* TaNbN2 [P-6m2], 1 + 1 superlattice: PET-OMat-S (machine-learned potential) elastic constant C44 194.2 GPa, Poisson's ratio (Hill average) 0.231, longitudinal speed of sound in a polycrystal 7.399 km/s, transverse speed of sound in a polycrystal 4.379 km/s, elastic Debye temperature 648.9 K
* MgCdS2 [P-4m2], +1% biaxial strain in the (001) plane: DFT-PBEsol strain normal to the (001) plane -1.540 %
* cubic K3Bi [Fm-3m], on the lattice of K3Sb: PBEsol+D3(BJ) mean electron mass 0.06 m_e
* hexagonal TaMoN2 [P63/mmc, No. 194]: DFT-r2SCAN volume 10.4 Å³/atom
* rhombohedral zinc germanium nitride [R-3m, No. 166], -1.2% biaxial strain in the (0001) plane: DFT-PBE volume 9.8 Å³/atom; vs expt.: unstrained ZnGeN2 (Pna21): volume = 11.40 Å³/atom (diffraction)
* Y2TlAg [Fm-3m]: DFT (LDA) density of states within about 0.4 eV of the Fermi level 0.835 states/eV per atom
* rutile stannic oxide [P42/mnm, No. 136]: DFT-PBEsol hole mass (harmonic mean over directions) 1.397 m_e
* rock-salt niobium monocarbide [Fm-3m, No. 225]: DFT-PBE density of states within about 0.4 eV of the Fermi level 0.357 states/eV per atom